Computed values

When the Co$_{2}$Fe$_{8}$Si (601) surface in C2/m, No. 12 is calculated with r2SCAN, the work function is 4.81 eV.
We ran r2SCAN on CuBeGaSe3 in C2221 and found that its shear modulus is 38 GPa and its Young's modulus is 98 GPa.
We ran Boltzmann equation in PET-MAD, on a structure that the potential relaxed and DFT didn't on MgSiN2 in Pna21 (temperature: 300) and found that its share of the lattice thermal conductivity that is tunnelling between modes at 300 K by the Boltzmann equation in a learned potential is 0.69 %, its share of the heat-carrying phonons' scattering that is by four-phonon collisions at 300 K by the Boltzmann equation in a learned potential is 2.0 %, its free path beyond which half of the heat is carried at 300 K by the Boltzmann equation in a learned potential is 181.2 nm, its lattice thermal conductivity along a at 300 K by the Boltzmann equation in a learned potential is 46.37 W/(m K), its lattice thermal conductivity along b at 300 K by the Boltzmann equation in a learned potential is 49.85 W/(m K) and its lattice thermal conductivity along c at 300 K by the Boltzmann equation in a learned potential is 49.44 W/(m K).
When Ti$_{3}$AsN$_{2}$ in P6$_{3}$/mmc, No. 194 is calculated with r2SCAN, the bulk modulus is 214 GPa.
We ran linear response in r²SCAN on Yb2Zn17 in R-3m and found that its electron-phonon coupling λ is 0.36.
We ran strained cells' levels (r²SCAN, without spin-orbit coupling) on ZnSiAsP in I2$_{1}$2$_{1}$2$_{1}$, No. 24 and found that its holes' deformation potential is 1.7 eV.
We ran ensemble Monte Carlo (on r²SCAN's valleys corrected by HSE06) on PbSbO$_{2}$I in I4mm, No. 107 and found that its maximum drift velocity of electrons is 0.973 10⁷ cm/s, its field at which electrons reach 90% of their maximum velocity is 300 kV/cm, its electron mobility along the field by Monte Carlo is 46 cm²/(V s), its mean energy of electrons at 100 kV/cm is 0.046 eV, its mean velocity of electrons over their first 50 nm at 100 kV/cm is 0.38 10⁷ cm/s and its drift velocity of electrons at 100 kV/cm is 0.39 10⁷ cm/s.
When Sc$_{3}$BSb in Pm$\bar{3}$m, No. 221 is calculated with r2SCAN, the net moment is 0.00 μB per atom.
We ran r2SCAN on the Ru$_{2}$Mn$_{2}$Cu$_{3}$CaO$_{12}$ (100) surface in C2/m, No. 12 and found that its surface energy is 1.40 J/m².
We ran r2SCAN on WNbB$_{2}$ in Amm2, No. 38 and found that its ratio of the second-greatest to the greatest of the three principal plasma energies is 0.97, its share of sunlight that a flat surface absorbs is 39 %, its transmittance of daylight through a film 10 nm thick is 25 %, its plasmonic quality −ε1/ε2 at 633 nm is 0.06, its reflectance at 633 nm is 54 % and its contrast of the reflectance between polarisations at 633 nm is 14 points.
When TmPb₂SbO₆ in C2/c, #15 is calculated with r²SCANh, the energy of formation is -2.09 eV per atom.
When Cu5Au6In in P2/m is calculated with Meep, on r²SCAN, the wire grid's extinction ratio at 193 nm is 16.4 dB and the wire grid's transmittance at 193 nm is 26 %.
We ran r2SCAN on the Ga$_{4}$Ag$_{4}$Sr$_{3}$ (107) surface in Immm, No. 71 and found that its work function is 3.37 eV.
When P$_{2}$Te$_{3}$O$_{11}$ in P2$_{1}$/c, No. 14 is calculated with r²SCANh, the calculated band gap is 4.84 eV.
When beta-In$_{2}$CdSe$_{4}$ in I$\bar{4}$, No. 82 is calculated with r²SCAN+rVV10, the static permittivity is 10.1.
When TiP-type ZrAs is calculated with r2SCAN, the calculated band gap is 0.00 eV. In the lab, ZrAs (P63/mmc) shows a band gap of 0 eV (metallic, no gap).